With DFT-r2SCAN, we obtain for MoW2Si6 (C222) (+0.8% biaxial strain in the (100) plane) an atomic volume of 13.5 A^3/atom.

With PBE+D3(BJ), we obtain for SiGe3O8 (Immm) (-1.5% biaxial strain in the (001) plane) an atomic volume of 9.0 A^3/atom.

Calculations on WC-type MoN (P-6m2) (+2% uniaxial strain along [1-100]) with DFT-r2SCAN yield an atomic volume of 10.2 A^3/atom. Experimentally, unstrained MoN (P63mc) has a volume of 10.01 Å³/atom (diffraction).

Calculations on Ga2TlAs3 (I-4m2) with PET-OMat-S (machine-learned potential) yield an atomic volume of 26.4 A^3/atom.

Calculations on hafnium zirconate (Cmmm) (+2% uniaxial strain along [100]) with WC yield an atomic volume of 12.8 A^3/atom.

With DFT-PBE, we obtain for Ti2CaBaO6 (P4/mmm) an atomic volume of 12.5 A^3/atom.

With GFN1-xTB (tight binding), we obtain for GeSi4C5 (R3m) (at 1 GPa) an atomic volume of 12.1 A^3/atom.

Calculations on Al3PAs2 (P3m1) (-0.5% biaxial strain in the (0001) plane) with GFN1-xTB (tight binding) yield an atomic volume of 21.4 A^3/atom.

With PBE+U, we obtain for GdMnSi2 (I41/amd) an atomic volume of 17.2 A^3/atom.

With GFN1-xTB (tight binding), we obtain for 1T-PtS2 (P-3m1) (-2.4% biaxial strain in the (0001) plane) an atomic volume of 15.9 A^3/atom. Experiment gives unstrained PtS2 (P-3m1) a volume of 18.26 Å³/atom (diffraction).

Calculations on Co6MoAl (P-6m2) (-1.6% biaxial strain in the (11-20) plane) with EAM (force field) yield an atomic volume of 12.2 A^3/atom.

Calculations on MnFe5 (P-3m1) (-0.75% biaxial strain in the (0001) plane) with DFT-PBEsol yield an atomic volume of 10.6 A^3/atom.

With PET-OMat-S (machine-learned potential), we obtain for YScN2 (R-3m) an atomic volume of 13.1 A^3/atom.

With MACE-MPA-0 (machine-learned potential), we obtain for TaNbMo2Co8 (P3m1) an atomic volume of 12.5 A^3/atom.

With DFT-PBE, we obtain for Pd3LaSe4 (Pm-3n) an atomic volume of 22.6 A^3/atom.

With DFT-PBEsol, we obtain for NaAlZr2O6 (P4/mmm) an atomic volume of 13.2 A^3/atom.

With SevenNet-l3i5 (machine-learned potential), we obtain for WTa3N4 (Imm2) (+2% biaxial strain in the (010) plane) an atomic volume of 11.2 A^3/atom.

With PBE+D3(BJ), we obtain for GaCuCl4 (P2/m) an atomic volume of 21.1 A^3/atom. When GaCuCl4 (P-42c) is measured, the volume is 24.90 Å³/atom (288 K, diffraction).

With PET-MAD-S 1.6 (machine-learned potential), we obtain for AuTlO2 (R-3m) an atomic volume of 14.6 A^3/atom.

With optB88-vdW, we obtain for AlGa2InSe6 (R3) an atomic volume of 23.7 A^3/atom.

With DFT-PBE, we obtain for TiZrN2 (P4/mmm) (+2.25% biaxial strain in the (100) plane) an atomic volume of 11.4 A^3/atom.

Calculations on RuLiN (P63mc) (+1.6% biaxial strain in the (0001) plane) with DFT-PBEsol yield an atomic volume of 12.6 A^3/atom.

Calculations on Cu5Co (P4/mmm) with EAM (force field) yield an atomic volume of 11.7 A^3/atom.

With DFT-PBEsol, we obtain for rock-salt lanthanum monoarsenide (-0.5% uniaxial strain along [111]) an atomic volume of 28.5 A^3/atom. In the lab, unstrained LaAs (Fm-3m) shows a volume of 28.72 Å³/atom (diffraction).